PBEsol, at 300 K with vibrations gives BaPb(BO3)2 (R-3, rhombohedral) a volume at 300 K with vibrations by PBEsol of 13.75 Å³ per atom. As measured, GaP (F-43m) has a volume of 20.24 Å³/atom (diffraction). PBEsol, at 300 K with vibrations predicts that zinc-blende GaP has a volume at 300 K with vibrations by PBEsol of 20.25 Å³ per atom. PBEsol, at 300 K with vibrations predicts that InSn7 (P-43m, cubic) has a volume at 300 K with vibrations by PBEsol of 34.99 Å³ per atom. As measured, TmB2C2 (P4/mbm) has a volume of 9.86 Å³/atom (diffraction). PBEsol, at 300 K with vibrations gives TmB2C2 (P4/mbm, tetragonal) a volume at 300 K with vibrations by PBEsol of 9.71 Å³ per atom. Measurements on Ho2InGe2 (P4/mbm) find a volume of 21.81 Å³/atom (120 K, diffraction). PBEsol, at 300 K with vibrations gives Ho2InGe2 (P4/mbm) a volume at 300 K with vibrations by PBEsol of 21.97 Å³ per atom. PBEsol, at 300 K with vibrations gives Ti3Mo2Si3B (P63/mcm, hexagonal) a volume at 300 K with vibrations by PBEsol of 13.53 Å³ per atom. PBEsol, at 300 K with vibrations predicts that YbAl2 (Fd-3m) has a volume at 300 K with vibrations by PBEsol of 19.98 Å³ per atom. PBEsol, at 300 K with vibrations predicts that PrBi (Fm-3m, cubic) has a volume at 300 K with vibrations by PBEsol of 34.02 Å³ per atom. PBEsol, at 300 K with vibrations predicts that NbMo3 (Fm-3m, cubic) has a volume at 300 K with vibrations by PBEsol of 15.87 Å³ per atom. PBEsol, at 300 K with vibrations gives Hg3Tl7 (P63mc, hexagonal) a volume at 300 K with vibrations by PBEsol of 28.76 Å³ per atom. PBEsol, at 300 K with vibrations predicts that Hf2ZrSnN (Cmcm, orthorhombic) has a volume at 300 K with vibrations by PBEsol of 17.57 Å³ per atom. PBEsol, at 300 K with vibrations gives Tb2Pd2In (P4/mbm, tetragonal) a volume at 300 K with vibrations by PBEsol of 21.63 Å³ per atom.